Calculated properties

Q: What does PBE+D3(BJ) give for RbLaS2 (R-3m, no. 166) (uniaxial strain ∥ [0001]: +0.8%)?
A: The cell volume per atom is 30 Å^3/atom.
In experiments on unstrained RbLaS2 (R-3m), the volume is 30.54 Å³/atom (293 K, diffraction).

Task: estimate the HSE06@PBE result for KIF4 (I4/mcm, no. 140).
Answer: theoretical minimum direct band gap 4.452 eV

Task: estimate the PBEsol result for MnP-type RhGe.
Answer: lattice parameter a 5.655 angstrom, lattice constant b 3.265 angstrom, lattice parameter c 6.425 angstrom, crystallographic density D_x 9.828 g/cm^3 and ⟨d_NN⟩ 2.461 angstrom
In experiments on RhGe (Pnma), a = 5.704, b = 3.215, c = 6.504 Å (orthorhombic MnP-type, Pnma setting, single crystal X-ray diffraction, on the paper's own axes) and the density is 9.8 g/cm³.

Task: estimate the r²SCAN result for TiOHCl (Pmm2, no. 25).
Answer: theoretical VBM–CBM gap 0.0 eV

Task: estimate the PBE+D3(BJ) result for K4AgAuBi2 (C2/m, no. 12) (under biaxial strain of +1% in the (100) plane, other dimensions fixed).
Answer: conduction-band effective mass 0.25 m0

Q: What does HSE06@PBE give for matlockite-type BaFI (P4/nmm) (+0.8% uniaxial strain along [100])?
A: The theoretical VBM–CBM gap is 4.8 eV.

Q: What does PBEsol give for MgInP2C2 (Pmm2, no. 25)?
A: The crystallographic density D_x is 3.758 g/cm^3, the ⟨d_NN⟩ is 1.956 angstrom, the lattice parameter a is 2.591 angstrom, the lattice constant b is 5.376 angstrom, the lattice parameter c is 7.142 angstrom and the average nearest-neighbor distance at the 3-coordinate P site is 2.331 angstrom.

Task: estimate the HSE06 result for TiPtSi (F-43m, no. 216).
Answer: theoretical minimum direct band gap 2.711 eV

Task: estimate the MACE-MPA-0 (machine-learned potential) result for Pb2ZrNbO6 (P4mm, no. 99).
Answer: C44 8.36 GPa

Task: estimate the MACE-MPA-0 (machine-learned potential) result for GdCuInO4 (I4mm, no. 107) (at 6 gigapascals).
Answer: cell volume per atom 12 Å^3/atom

Task: estimate the PBE result for a two-dimensional crystal of ordered GaSe0.5S0.5 (remark: doubtful).
Answer: conduction band minimum below the vacuum level 4.1 eV

Q: What does PBE give for Li8PbO6 (R-3, no. 148) (remark: without LO-TO splitting)?
A: The highest-frequency Γ mode without LO–TO splitting is 591 cm⁻¹.

Q: What does MACE-MPA-0 (machine-learned potential) give for MgInAlO4 (R3m) (-0.8% biaxial strain in the (0001) plane)?
A: The cell volume per atom is 11 Å^3/atom.

Q: What does HSE06@PBE give for CdZnSSe (P3m1, no. 156) (uniaxial strain ∥ [0001]: -2.4%)?
A: The theoretical minimum direct band gap is 1.662 eV.
Measurements on Cd0.5Zn0.5S0.5Se0.5 (wurtzite, P63mc) find a band gap of 2.45 eV (film, 300 K, optical transmission).

Task: estimate the revTPSS result for cubic ZrN.
Answer: cell volume per atom 12 Å^3/atom
Experimentally, it has a volume of 11.99 Å³/atom (diffraction).

Q: What does LDA give for ordered AlP0.75As0.25 (Amm2, no. 38)?
A: The orientationally averaged effective hole mass (harmonic average) is 0.317 m0.

Q: What does PBEsol give for 2H-BaMnO3 (P63/mmc, no. 194) (remark: not the ground state)?
A: The total magnetic moment per atom is 0.6 μB per atom.

Q: What does PBE give for Nb2W5 (C2/m, no. 12) (remark: doubtful: it includes the strain energy of another functional's geometry)?
A: The formation energy from the elements is 0.0 eV per atom.

Task: estimate the PBEsol result for Fe5Co4Pd (P4/m, no. 83).
Answer: cell volume per atom 11 Å^3/atom

Q: What does LDA give for ordered WSe1.5S0.5 (Cm, no. 8) (remark: doubtful)?
A: The conduction-band effective mass is 0.46 m0.

Task: estimate the r²SCAN result for SrCuSb (P63/mmc, no. 194) (+3% isotropic strain within the (0001) plane).
Answer: cell volume per atom 27 Å^3/atom

Task: estimate the r²SCAN result for Zr3Al3C5 (P63/mmc, no. 194) (at 1.5 gigapascals).
Answer: cell volume per atom 12 Å^3/atom

Q: What does r²SCAN give for ordered W0.75Mo0.25Si2 (P2/m, no. 10) (+1.5% isotropic strain within the (010) plane)?
A: The lattice parameter a is 4.584 angstrom, the lattice constant b is 4.520 angstrom, the lattice parameter c is 7.968 angstrom, the crystallographic density D_x is 8.773 g/cm^3, the ⟨d_NN⟩ is 2.607 angstrom and the shortest Mo nearest-neighbour distance is 2.608 angstrom.

Task: estimate the PBE result for Ga4P3N (P-43m, no. 215) (remark: doubtful).
Answer: average DOS within approximately ±0.2 eV of the Fermi level 0.024 states/eV per atom

Task: estimate the PBE result for ordered MoS1.5Se0.5 (P3m1, no. 156) (remark: doubtful: it includes the strain energy of another functional's geometry).
Answer: formation energy from the elements -0.8 eV per atom

Q: What does PBE give for BaSrF2Cl2 (Imma, no. 74) (uniaxial strain ∥ [010]: +1%)?
A: The cell volume per atom is 22 Å^3/atom.

Q: What does MACE-MPA-0 (machine-learned potential) give for LaPt4In (F-43m, no. 216) (-1% isotropic strain within the (001) plane)?
A: The cell volume per atom is 19 Å^3/atom.

Task: estimate the optB88-vdW result for Hf2TiS3Se3 (P3m1, no. 156).
Answer: cell volume per atom 23 Å^3/atom

Q: What does PBE give for MgZn2O3 (Cm, no. 8)?
A: The shortest Zn nearest-neighbour distance is 1.998 angstrom and the distance from zinc to the furthest atom in its first coordination sphere is 2.022 angstrom.

Task: estimate the LDA result for marcasite-type FeAs2 (at the lattice parameters of RuAs2).
Answer: Debye temperature from elastic constants 469.2 K
Experiment gives unstrained FeAs2 (Pnnm) a Debye temperature of 510 K (single crystal, calorimetric, specific heat).

Task: estimate the PBE result for TiSiC2 (P3m1, no. 156) (at the lattice parameters of NbSiC2).
Answer: ⟨d_NN⟩ 1.967 angstrom and average nearest-neighbor distance at the 4-coordinate Ti site 2.065 angstrom

Q: What does SevenNet-l3i5 (machine-learned potential) give for CaRuO3 (I4/mcm, no. 140)?
A: The cell volume per atom is 12 Å^3/atom.
When CaRuO3 (Pnma) is measured, the volume is 11.29 Å³/atom (diffraction).